Simulation summary

Within r2SCAN, trigonal barium silicide is found to have a cell volume per atom of 25.6 Å3/atom. Experimentally, it has a volume of 25.20 Å³/atom (diffraction). Within GAM, antiperovskite Ca3SnO (-1.5% axial strain in the [111] direction) is found to have a cell volume per atom of 23.3 Å3/atom. In the lab, unstrained Ca3SnO (Pm-3m) shows a volume of 22.59 Å³/atom (diffraction). Within HSE06, NaKSeO4 (No. 82) is found to have a cell volume per atom of 20.8 Å3/atom. HfTa2N (No. 129) was studied in PET-OMat-S (machine-learned potential), where its cell volume per atom equals 15.2 Å3/atom. CuAgB2S2Se2 (No. 5) (-1.6% equibiaxial strain in (010)) was studied in LDA, where its cell volume per atom equals 15.6 Å3/atom. Within rSCAN, B3 zinc monoxide (+1.2% axial strain in the [001] direction) is found to have a cell volume per atom of 11.8 Å3/atom. Measurements on unstrained ZnO (P63mc) find a volume of 11.90 Å³/atom (293 K, diffraction). Sn2SSe (No. 31) was studied in r2SCAN+rVV10, where its cell volume per atom equals 26.0 Å3/atom. Within PBEsol, Sn2Pb2SSe3 (No. 160) is found to have a cell volume per atom of 26.6 Å3/atom. Within PBEsol, Sr2AgAl (Amm2) is found to have a cell volume per atom of 31.5 Å3/atom. Within MS0, β-MoSi2 (P6222) is found to have a cell volume per atom of 13.3 Å3/atom. Experiment gives MoSi2 (I4/mmm) a volume of 13.42 Å³/atom (diffraction). carborundum (No. 65) (pressure: 9 GPa) was studied in LDA, where its cell volume per atom equals 13.1 Å3/atom. In the lab, SiC (R3m) at ambient pressure shows a volume of 10.33 Å³/atom (diffraction). CdZn4S2Te3 (R3m) (+1.6% biaxial strain in the (10-10) plane) was studied in r2SCAN, where its cell volume per atom equals 26.6 Å3/atom. Ba2SeSI2 (No. 5) was studied in PBEsol+D3, where its cell volume per atom equals 35.3 Å3/atom. Within PET-MAD-S 1.6+D3(BJ) (machine-learned potential), SrCa2NP (No. 123) is found to have a cell volume per atom of 22.0 Å3/atom. Cu2CdSiSe4 (Pmn21) was studied in PBEsol, where its cell volume per atom equals 21.9 Å3/atom. Within MS2, CaCuGeSi2 (No. 107) is found to have a cell volume per atom of 17.4 Å3/atom. Within r2SCAN, InGa5As5Sb (No. 156) is found to have a cell volume per atom of 24.7 Å3/atom. Ta2V3Fe (No. 166) was studied in HSE06, where its cell volume per atom equals 14.2 Å3/atom. Within HSE06, CdPbSnS3 (Pmn21) is found to have a cell volume per atom of 24.2 Å3/atom. Within r2SCAN, NbV2SiC4 (P3m1) is found to have a cell volume per atom of 11.8 Å3/atom. NiSnF6 (No. 148) was studied in r2SCAN, where its cell volume per atom equals 12.9 Å3/atom. In experiments on NiSnF6 (R-3), the volume is 13.18 Å³/atom (diffraction). Rb2Zn2OSe2 (No. 12) (+2% axial strain in the [100] direction) was studied in PET-OMat-S+D3(BJ) (machine-learned potential), where its cell volume per atom equals 24.0 Å3/atom. Within PET-OMat-S (machine-learned potential), Ba2OsH6 (No. 225) is found to have a cell volume per atom of 14.8 Å3/atom. BiCuSeO (No. 129) (pressure: 12 GPa) was studied in PBEsol, where its cell volume per atom equals 15.2 Å3/atom.